Computed values

According to revPBE, CsCl-type SiRu (No. 221) (remark: doubtful) has a near-Fermi-level density of states (DOS, window half-width ≈ 0.2 eV) of 0.125 states/eV per atom.
According to LDA, a Br_{Pb} (q = 0) center (site 2 of 3) in plumbous bromide (PbBr2) (No. 156) (36-atom supercell) (remark: doubtful: the moment doesn't fit the electron count, so bands are partly filled on this k-mesh) has a calculated max. energy gap near EF of 1.215 eV and a calculated ε(lowest unoccupied) − ε(highest occupied) of 0.000 eV. As measured, undoped PbBr2 (Pnma) has a band gap of 4.1 eV (8 K, two-photon excitation spectroscopy).
At the PBE+D3(BJ) level, ordered MgBr1.5Cl0.5 (No. 8) shows a relative permittivity εr (electronic contribution, averaged over directions) of 3.285 and a long-wavelength index of refraction (isotropic average) of 1.812.
According to rev-vdW-DF2, Sb2SeTe2 (R3m) has a calculated bandgap of 0.2 eV. In the lab, Sb2SeTe2 (alloy, R-3m) shows a band gap of 0.24 eV (300 K, infrared transmission).
At the MACE-MPA-0 (machine-learned potential) level, Fe2Co6PdPtNi6 (No. 107) shows a volume of 12 Å3/atom.
According to PET-OMAD-S (machine-learned potential), Hg2P3Cl (C2/c) has a formation energy per atom of -0.2 eV/atom.
At the optB86b-vdW level, a H_{i} (q = 0) center in tetragonal lead(II) titanate (No. 99) (30-atom supercell) (remark: doubtful) shows a total spin moment ms of the cell of 0.332 μB and a max. atomic spin moment ms of 0.079 μB.
At the PBEsol level, ordered Sn0.5Si0.5O2 (No. 20) shows a volume of 16 Å3/atom.
At the PET-OMat-S (machine-learned potential) level, KO3Br (11-20) (No. 160) (thickness t = 15.1 Å) shows a surface energy of 0.1 J/m2.
According to PBEsol, B2 caesium iodide (110) (thickness t = 16.5 Å) has a valence band maximum below the vacuum level of 5.0 eV. In experiments on CsI (Pm-3m), the ionisation energy is 6.45 eV (photoelectric threshold).
At the PET-OMat-S (machine-learned potential) level, Cd6SeSTe4 (No. 8) shows a volume of 33 Å3/atom.
According to r2SCAN, a Zn_{Ga} center in Cu6GaSn (No. 187) (substitution level 1/6) has a near-Fermi-level density of states (DOS, window half-width ≈ 0.4 eV) of 0.270 states/eV per atom.
At the LDA level, elemental iron (Fe) (No. 225) (remark: doubtful) shows a near-Fermi-level density of states (DOS, window half-width ≈ 0.2 eV) of 1.568 states/eV per atom and a mean Fermi velocity ⟨vF⟩ of 3.887 10⁵ m/s.
At the r2SCAN+D3(BJ)-ATM level, TiIrO4 (No. 65) shows a volume of 11 Å3/atom.
At the optB88-vdW level, ordered InSe0.5S0.5 (No. 186) shows a conduction-band effective mass of 0.10 m₀.
According to r2SCAN, PdPtTe2 (Pm) has a near-Fermi-level density of states (DOS, window half-width ≈ 0.4 eV) of 0.192 states/eV per atom.